Within DFT (r2SCAN), Ag8Hg4FeGe3O16 (space group No. 5) is found to have a volume of 14.7 Å^3/atom.
Within r2SCAN+U, the (100) Zn2MnTa2O8 surface (space group No. 15) is found to have an ionization potential of 5.01 eV.
Mn2Os(CN)6 (space group No. 162) was studied in DFT (r2SCAN), where its E_f equals -0.04 eV atom⁻¹.
Ta9Nb18SiB36 (space group Imm2) (no spin) was studied in DFT (r2SCAN), where its volume equals 10.5 Å^3/atom.
Within DFT (r2SCAN), BaAg5Al7 (space group No. 44) is found to have a volume of 18.7 Å^3/atom.
Cd(C5H3O2N2)(N3) (space group No. 14) was studied in DFT (r2SCAN), where its theoretical density equals 2.35 g cm⁻³, its ΔE vs. competing phases equals 274 meV atom⁻¹ and its cohesion energy equals 4.87 eV atom⁻¹.
Within r2SCAN+U, MgTi2O4 (space group No. 88) is found to have an E_f of -3.13 eV atom⁻¹.
Within r2SCAN+rVV10, YHf2In4 (space group I4/mmm) (remark: the magnetic order is undecided) is found to have a magnetic moment of 0.06 μ_B/atom.
the (010) MgRuSn2 surface (space group No. 63) was studied in DFT (r2SCAN) (remark: on (010), C next to Mg, O to Mg and Sn), where its r²SCAN barrier height ΔE‡ for dissociating adsorbed CO2 equals 1.30 eV, its DFT-r2SCAN reaction barrier for CO2 dissociation starting from the free molecule and clean surface equals 0.219 eV, its E_ads(dissociated CO2, adjacent fragments, r2SCAN) equals -0.55 eV and its E_TS(CO2 dissociation, r²SCAN) equals 0.22 eV.
Cs4AuCl (space group No. 10) was studied in r2SCAN+rVV10, where its magnetic moment equals 0.00 μ_B/atom.
the (11-23) CaAcIn surface (space group No. 194) was studied in DFT (PBEsol), where its surface energy per unit area equals 0.90 J m⁻².
Sn15VTe16 (space group No. 229) was studied in r2SCAN+rVV10, where its E_f equals -0.28 eV atom⁻¹.
Within DFT (r2SCAN), interstitial He in Sc3Ge4 (space group Cmcm) is found to have an interstitial helium binding energy of -2.19 eV, a volume change on inserting one He atom of 7.6 Å³ and a Δμ_tot of the cell upon incorporation of a single He atom of 0.00 μ_B.
SrZnO2 (space group No. 62) (gap: HSE06, wavelength: 589, thickness: 500) was studied in r2SCAN with independent particles and HSE06's gap, at 589 nm, where its refractive index n at 589 nm (below the direct band gap) equals 1.94 and its optical birefringence at λ = 589 nm (provided ħω is below the direct bandgap) equals 0.043.
Within r2SCAN+rVV10, Zr2Al3C4 (space group No. 194) is found to have an incompressibility of 203 GPa. When Zr2Al3C4 (P63mc) is measured, the bulk modulus is 195 GPa (ceramic).
CdSbAs (space group No. 156) was studied in r2SCAN+rVV10, where its theoretical density equals 7.01 g cm⁻³, its ΔE vs. competing phases equals 146 meV atom⁻¹, its cohesion energy equals 2.35 eV atom⁻¹ and its DOS at E_F equals 0.36 per eV per atom.
Ho4Ni10Ga21 (space group No. 12) was studied in DFT (r2SCAN) (remark: 4f levels left out), where its calculated VBM–CBM gap equals 0.00 eV.
Within DFT (r2SCAN), FeRh7 (space group No. 212) is found to have a shear modulus of elasticity of 137 GPa and an E-modulus of 350 GPa.
Within DFT (r2SCAN), MgAl2SnN4 (space group No. 121) is found to have a theoretical density of 4.37 g cm⁻³, a ΔE vs. competing phases of 60 meV atom⁻¹ and a cohesion energy of 4.92 eV atom⁻¹.
Within DFT (r2SCAN), the (131) Sc4SiS2 surface (space group No. 63) is found to have a surface energy per unit area of 1.09 J m⁻².
RbNa2Au3Bi2 (space group No. 166) was studied in r2SCAN+rVV10, where its incompressibility equals 27 GPa.
BaThCl6 (space group No. 174) was studied in r2SCAN+rVV10, where its theoretical density equals 4.27 g cm⁻³, its ΔE vs. competing phases equals 9 meV atom⁻¹ and its cohesion energy equals 4.80 eV atom⁻¹.
Within DD-RSH-CAM with spin-orbit coupling, AgCd2AlO4 (space group No. 31) is found to have a calculated DD-RSH-CAM minimum direct gap minus fundamental gap of 0.29 eV.
Within hybrid DFT (HSE06), Ca3InN3 (space group No. 176) is found to have a calculated min. direct gap of 1.80 eV and a calculated band gap with SOC of 1.45 eV.
A Pb atom occupying a Ga lattice site in GaAs was studied in r2SCAN, against HSE06's band edges, where its position of the defect's donor level below E_CBM equals 0.17 eV and its energy separation between the deepest defect level and the nearest band edge equals 0.17 eV.
The (103) surface of Lu2RhHg (space group P4/mmm) was studied in DFT (r2SCAN), where its work function equals 3.49 eV.
Within the study of a defect (r2SCAN, against HSE06's band edges), an interstitial C atom in skutterudite CoAs3 is found to have an E_f(defect) at E_F = (E_V + E_C)/2 for the most favorable chemical potentials of 4.13 eV and an interstitial E_f at E_F = E_g/2 (elemental chemical potential) of 4.13 eV.
Within r2SCAN+U, inverse trirutile V2WO6 is found to have a maximum on-site magnetic moment of 1.51 μ_B, a saturation magnetization of 0.00 T and an energy of the lowest non-ferromagnetic order relative to the ferromagnetic state of -20 meV per magnetic atom. Experimentally, it has an ordered moment of 0.9 μB (for V, neutron powder diffraction).
Within r2SCAN+rVV10, a neutral Bi vacancy in LiBiTe2 (space group No. 166) is found to have a change in net spin moment caused by a single vacancy of 0.00 μ_B.
SrZrN2 (space group No. 166) was studied in r2SCAN, without spin-orbit coupling, over all directions, where its electron effective mass equals 0.30 m_e.
SrZnSiS4 (space group No. 40) was studied in hybrid DFT (HSE06), where its calculated min. direct gap equals 4.10 eV, its calculated band gap with SOC equals 4.10 eV, its theoretical density equals 3.15 g cm⁻³ and its ΔE vs. competing phases equals -10 meV atom⁻¹.
Within DFT (PBEsol), the (331) ScB12 surface (space group No. 225) is found to have a work function of 4.33 eV.